Simulation summary

TaTiSi2 in R-3m, -2% biaxial strain in the (0001) plane / DFT (PBEsol) / strain normal to the (0001) plane: 2.962 %
BaTiS3 in Pm-3m, No. 221 / DFT (LDA) / energy of formation: -1.83 eV/atom
L10 NiFe, +1.5% axial strain along [001] at fixed cross-section / WC / net moment: 1.63 μB/atom; vs measured: unstrained Fe0.5Ni0.5 (alloy, Fm-3m): saturation moment per atom 1.56 μB (single crystal, 300 K, disordered, volume magnetization)
AlTaO4 in P21 / mBJ (remark: doubtful) / hole mass (harmonic mean over directions): 2.683 m_e
fluorite-type CoSi2 in Fm-3m / DFT (PBE) / volume: 12.8 Å³/atom; vs measured: volume 12.87 Å³/atom (diffraction)
half-Heusler LiZnN, +1.6% (110) biaxial strain / DFT (PBEsol) / density: 4.882 g/cm³ / mean distance to the nearest neighbour: 2.103 Å / shortest distance from N to its first shell of neighbours: 2.102 Å / longest distance from N to its first shell of neighbours: 2.140 Å / strain normal to the (110) plane: -0.849 %; vs measured: unstrained LiZnN (antifluorite type, F-43m): density 4.61 g/cm³
IrPdSi2 in Pmn21, No. 31 / DFT (PBEsol) / density of states within about 0.2 eV of the Fermi level: 0.180 states/eV per atom
SnZnSe2 in R-3m, No. 166 / DFT (PBE) / volume: 23.7 Å³/atom
RhCo in P-6m2 / rVV10 / volume: 13.1 Å³/atom
Ag6InSn in Pmm2, No. 25 / PET-OMat-S (machine-learned potential) / shear modulus (Hill average): 15.06 GPa / Young's modulus (Hill average): 42.16 GPa / Poisson's ratio (Hill average): 0.400 / longitudinal speed of sound in a polycrystal: 3.123 km/s / transverse speed of sound in a polycrystal: 1.276 km/s / elastic Debye temperature: 159.1 K
WAg in Cmmm / DFT (r2SCAN) / volume: 16.6 Å³/atom
ordered Hf0.25Zr0.5Ti0.25O2 in Amm2, No. 38, at 16 GPa / DFT (PBE) / longest distance from Zr to its first shell of neighbours: 2.056 Å / change in volume: -7.878 %
ordered Ta0.5Nb0.5C in P-6m2, No. 187 / revPBE / volume: 13.3 Å³/atom
Hf2GeSiTe2 in P-4m2 / DFT (PBE) / theoretical band gap: 0.00 eV
ordered In0.5Ga0.5Te in R-3m, No. 166 / RPBE / density of states within about 0.2 eV of the Fermi level: 0.422 states/eV per atom / mean Fermi velocity: 9.184 10⁵ m/s
Cr4CN3 in Cmmm, No. 65 / TPSS / theoretical band gap: 0.00 eV